First-principles data

Compound  Space group  System  Method  Remark  Result  expt.
NaBa4Ta3O12  Im-3m  +3% shear strain between [110] and [001]  DFT (PBEsol)  -  total energy per atom referenced to zero strain 3.060 meV/atom; σ$_{shear}$ 2.339 GPa  -
Sn$_3$Pb$_4$Te$_7$  R3m  (0001) in-plane biaxial strain of -2.4%  DFT (PBEsol)  -  total energy per atom referenced to zero strain 7.579 meV/atom; ⟨σ$_∥$⟩ (tension positive) -1.476 GPa  -
Fe2PtCu8  C2/m  -  EAM (force field)  -  compression modulus 107 GPa  -
Al$_3$MnZr$_3$Si$_2$  P-62m  -  PBEsol+SOC  -  electronic density of states near the Fermi level (within about 0.2 eV) 0.492 states/eV per atom  -
Y$_2$SiGe  Amm2  -  LDA (VWN)  -  electronic density of states near the Fermi level (within about 0.2 eV) 0.518 states/eV per atom; mean Fermi speed 4.344 10⁵ m/s  -
ScCaNaF$_6$  P3  -  PET-MAD-S 1.6 (machine-learned potential)  -  lowest ω$_{opt}$(Γ) (< 0 if imaginary) 64.05 cm^-1  -
Ga$_7$P$_5$Sb$_2$  R3m  (10-10) in-plane biaxial strain of +1.5%  r2SCAN meta-GGA  -  total energy per atom referenced to zero strain 4.708 meV/atom; ⟨σ$_∥$⟩ (tension positive) 2.257 GPa  -
Ni2ZnSi2  C2/m  -  DFT (PBEsol)  -  θ$_D$^el 414.0 K  -
Sc2GeSe  Pmmn  -  r2SCAN meta-GGA  -  a-axis lattice constant 3.872 Å; b 5.499 Å; c 7.865 Å; density 4.790 g/cm³; mean nearest-neighbor separation 2.708 Å  -
GeBiSbTe4  -  sheet  r2SCAN meta-GGA  doubtful  electron affinity 4.8 eV  -
CuBSi$_4$N$_4$  P-43m  -  r2SCAN meta-GGA  doubtful: the gap is so narrow that the bands may be inverted  hole conductivity effective mass (directional harmonic mean) 1.101 m_0  -
IrLaMgGe$_2$  F222  I-4m2 ordering  HSE06 hybrid DFT  -  theoretical E$_g$ 0.0 eV  -
SrTe$_3$  P-42$_1$m  -  r2SCAN meta-GGA  -  θ$_D$^el 178.8 K  -
Cu4AuTb  F-43m  -  HSE06 hybrid DFT  -  theoretical E$_g$ 0.0 eV  -
As$_4$Se$_5$  P2$_1$/m  same cell size and shape as As$_4$S$_5$  GW (G₀W₀@r2SCAN)  -  theoretical E$_g$ 2.0 eV  -
tetragonal zirconium oxide  -  under +1.5% shear between [001] and [110]  r2SCAN meta-GGA  doubtful  hole conductivity effective mass (directional harmonic mean) 1.521 m_0  -
Al$_5$Sb$_4$As  R-3m  -  HSE12s  -  electronic density of states near the Fermi level (within about 0.2 eV) 0.378 states/eV per atom  -
Rh$_2$CrTe$_4$  C2/m  (100) in-plane biaxial strain of -3%  DFT (PBEsol)  -  cell volume per atom 21 Å^3/atom  -
In$_2$YAgI$_6$  R3  -  r2SCAN meta-GGA  doubtful  hole conductivity effective mass (directional harmonic mean) 1.357 m_0  -
Ag6Ge2O7  P21  +1% uniaxial strain along [001]  r2SCAN meta-GGA  -  cell volume per atom 15 Å^3/atom  unstrained Ag6Ge2O7 (P21): volume = 14.50 Å³/atom (diffraction)
Al$_3$Cu$_2$  P-3m1  +2.4% axial strain in the [1-100] direction  r2SCAN meta-GGA  -  electronic density of states near the Fermi level (within about 0.2 eV) 0.231 states/eV per atom; total energy per atom referenced to zero strain 3.404 meV/atom; uniaxial stress (+ tensile, − compressive) 3.111 GPa  -
Mn5Fe  Cm  -  HSE06 hybrid DFT  -  electronic density of states near the Fermi level (within about 0.2 eV) 0.501 states/eV per atom  -
CuAgPdO$_4$  Imma  -  MACE-MPA-0 (machine-learned potential)  -  Hill-averaged shear modulus G$_H$ 19.94 GPa; Young's modulus E in the Hill approximation 55.74 GPa; ν (Hill average) 0.397; longitudinal acoustic velocity (polycrystalline average) 4.234 km s⁻¹; shear sound speed (polycrystalline) 1.747 km s⁻¹; θ$_D$^el 254.2 K  -
Ge2SSe  P4/mmm  -  DFT-LDA  -  enthalpy of formation -0.3 eV/atom  -